With phonons alone in PBEsol, at 300 K, we obtain for CoLaGe3 (space group I4mm, #107) an electron λ_mfp(300 K) of 8.6 nm.
With r²SCAN, we obtain for defect stannite ZnGa2Se4 (space group I-42m) a magnetic moment of 0.00 μ_B/atom.
Calculations on Sn2PbBaO6 (space group Imm2, #44) with r²SCAN with spin-orbit coupling yield an energy gap from the r2SCAN meta-GGA with spin-orbit interaction of 1.86 eV.
Calculations on ThK2C6Sb2 (space group P-3m1, #164) with r²SCAN yield a ΔE_f of -0.33 eV atom⁻¹.
With r²SCAN+rVV10, we obtain for BeCu (space group Pm-3m, #221) a V/N of 9.5 Å³/atom. In experiments on it, the volume is 9.82 Å³/atom (diffraction).
Calculations on BaPb2Bi2 (space group R-3m) with r²SCAN+rVV10 yield a ΔE_f of -0.49 eV atom⁻¹.
With an optimally tuned hybrid with spin-orbit coupling, we obtain for Na3Cu3P2 (space group R-3m) a calculated band gap of 0.94 eV.
Calculations on Pt4La3 (space group I-43d, #220) (nonmagnetic calculation) with r²SCAN yield a theoretical density of 11.66 g/cm3, a cohesive energy E_c of 6.10 eV atom⁻¹ and a Fermi-level density of states of 0.49 per eV per atom.